Computed values

At the r2SCAN meta-GGA level, Fe₂CoGe (space group #123) ((100) plane strained biaxially by -0.5%) shows a c of 3.739 Å, a mass density of 8.285 g/cm^3, an average nearest-neighbor distance of 2.554 Å, a shortest bond length from Fe to its first coordination sphere of 2.554 Å, a d_max from Fe to its first coordination shell of 2.606 Å and a (100) out-of-plane strain of 0.573 %.

At the r2SCAN meta-GGA level, Au₂ZnSnS₄ (space group #121) (remark: doubtful: two programs disagree under PBEsol) shows a c of 11.80 Å.

According to r2SCAN meta-GGA, MgHg₇SSe₇ (space group #156) (remark: doubtful: two programs disagree under PBEsol) has a c of 28.29 Å.

According to r2SCAN meta-GGA, tetragonal TaNi₃ ((100) plane strained biaxially by +2.4%) has a c of 7.592 Å, a mass density of 12.12 g/cm^3, an average nearest-neighbor distance of 2.540 Å, a shortest bond length from Ni to its first coordination sphere of 2.540 Å, a d_max from Ni to its first coordination shell of 2.647 Å and a (100) out-of-plane strain of -2.869 %. As measured, unstrained TaNi3 (D022, I4/mmm) has a = 3.627, c = 7.455 Å.

According to HSE06 hybrid DFT, B₅PAsSb₃ (space group #160) ((101̄0) plane strained biaxially by -0.75%) has a c of 43.12 Å, a mass density of 5.614 g/cm^3, an average nearest-neighbor distance of 2.096 Å, a shortest bond length from B to its first coordination sphere of 1.928 Å, a d_max from B to its first coordination shell of 2.263 Å and a (101̄0) out-of-plane strain of 0.262 %.

At the r2SCAN meta-GGA level, CaPtGa₂Sn (space group #42) shows a c of 11.67 Å, a mass density of 7.700 g/cm^3, an average nearest-neighbor distance of 2.696 Å and an average bond length from Pt to its 5 closest atoms of 2.544 Å.

According to r2SCAN meta-GGA, palmierite-type Ba₃Nb₂O₈ (space group #166) ((101̄0) plane strained biaxially by -3%) has a c of 20.71 Å, a mass density of 5.460 g/cm^3, an average nearest-neighbor distance of 2.008 Å, a d_max from Ba to its first coordination shell of 2.756 Å and a (101̄0) out-of-plane strain of 3.571 %. In experiments on unstrained Ba3Nb2O8 (R-3m), a = 6.048, c = 21.289 Å (diffraction).

According to r2SCAN meta-GGA, HP-bismuth(III) oxide ((101̄0) plane strained biaxially by -0.8%) has a c of 6.038 Å, a mass density of 9.765 g/cm^3, an average nearest-neighbor distance of 2.123 Å, a shortest bond length from Bi to its first coordination sphere of 2.117 Å, a d_max from Bi to its first coordination shell of 2.413 Å and a (101̄0) out-of-plane strain of 0.357 %. In experiments on unstrained Bi2O3 (α, P21/c), the density is 9.4 g/cm³ (X-ray density).

According to r2SCAN meta-GGA, CsCu₃Se₂ (space group #164) (remark: doubtful: two programs disagree under PBEsol) has a c of 7.260 Å.

According to r2SCAN meta-GGA, Cs₂CaS₂O₈ (space group #166) (remark: doubtful: two programs disagree under PBEsol) has a c of 23.48 Å.

At the r²SCAN+D3(BJ) level, NbF4 (space group I4/mmm) (remark: doubtful) shows a c of 7.912 Å. In the lab, NbF4 (I4/mmm) shows a = 4.08, c = 8.16 Å (tetragonal SnF4 type, X-ray diffraction).

At the r2SCAN meta-GGA level, RbZnBiF₆ (space group #149) (remark: doubtful: two programs disagree under PBEsol) shows a c of 5.894 Å.